First-principles data

When C2As2F12N2Te4 in P21/c (at 8 GPa) is calculated with DSH, the theoretical minimum vertical band gap is 2.228 eV. When K₂InScI₆ in R3 is calculated with revM06, the theoretical minimum vertical band gap is 4.575 eV. We ran DFT (r2SCAN) on AcLaTl2Te3Se in C2/m (+1% biaxial strain in the (001) plane, other dimensions held) and found that its theoretical minimum vertical band gap is 1.903 eV. We ran GLLB-SC on Rh4Sb4SeS3 in R3 (-1.5% biaxial strain in the (0001) plane) and found that its theoretical minimum vertical band gap is 1.430 eV. We ran WC on Li₆MoO₆ in R3̄ and found that its theoretical minimum vertical band gap is 2.805 eV. When Ba₃ZrTi₂O₉ in Amm2 ((001) plane strained biaxially by -1%) is calculated with hybrid DFT (HSE06), the theoretical minimum vertical band gap is 3.683 eV. We ran optB86b-vdW on CdSiCl₆ in R3̄ and found that its theoretical minimum vertical band gap is 2.464 eV. When CdZrF6 in P-31c (-1.5% biaxial strain in the (0001) plane) is calculated with CAM-B3LYP, the theoretical minimum vertical band gap is 11.35 eV. We ran PBEsol+D3 on CdHgZn₃Se₅ in Imm2 ((001) plane strained biaxially by +2%) and found that its theoretical minimum vertical band gap is 0.573 eV. We ran DD-r2SCANH on Mg2PN3 in Cmc21 (-2.4% biaxial strain in the (100) plane) and found that its theoretical minimum vertical band gap is 6.879 eV. We ran vdW-DF2 on C16H4Br4N4 in P-1 (+2.4% biaxial strain in the (100) plane) and found that its theoretical minimum vertical band gap is 1.689 eV. When Ba₂AlGeP in P2₁/m is calculated with PBE0, the theoretical minimum vertical band gap is 1.577 eV. We ran MS-PBEl on Si₂HCl₅ in P2₁/c (under uniaxial strain of +1.2% in the [001] direction) and found that its theoretical minimum vertical band gap is 5.516 eV. When SrCu₂SiS₄ in P4̄2c (4.5 GPa) is calculated with WC, the theoretical minimum vertical band gap is 1.050 eV. In the lab, SrCu2SiS4 (P31) at ambient pressure shows a smallest direct gap of 3.4 eV (powder, diffuse reflectance). We ran mBJ on MgAg₂SnSe₄ in I4̄2m ((110) plane strained biaxially by +0.75%) and found that its theoretical minimum vertical band gap is 0.947 eV. We ran DFT (PBEsol) on Sr2CdSb2 in Cmc21 (on the lattice of Ba2CdSb2) and found that its theoretical minimum vertical band gap is 0.472 eV.